Calculated properties

monoclinic InMg2C (P21/m) / r²SCAN / V/N 20.2 Å^3/atom
SmPd3Al9 (R32) / r²SCAN / V/N 17.6 Å^3/atom
triclinic SrTiO5Te (P-1) / r²SCAN / V/N 14.8 Å^3/atom
tetragonal Nb20Mn2O17 (I4/mmm) / r²SCAN / V/N 13.2 Å^3/atom
rhombohedral Bi7CoSc (R3m) / r2SCAN+rVV10 / V/N 29.4 Å^3/atom
alpha-PbO2-type GeO2 (Pbcn) / r2SCAN+U / V/N 9.1 Å^3/atom; vs observed: GeO2 (P42/mnm): volume = 9.22 Å³/atom (diffraction)
monoclinic Bi4Al4Sc (Pm) / r2SCAN+rVV10 / V/N 25.5 Å^3/atom
tetragonal W2TaGe (P4/nmm) / r²SCAN / V/N 16.1 Å^3/atom
rhombohedral InNiGe (R3m) / r²SCAN / V/N 16.6 Å^3/atom
hexagonal BaGe2NbN5 (P63mc) / r²SCAN / V/N 13.6 Å^3/atom
AgGa4P3Se2 (P2) / r2SCAN+rVV10 / V/N 21.7 Å^3/atom
tetragonal MoGd2O5 (P4/m) / r²SCAN / V/N 13.7 Å^3/atom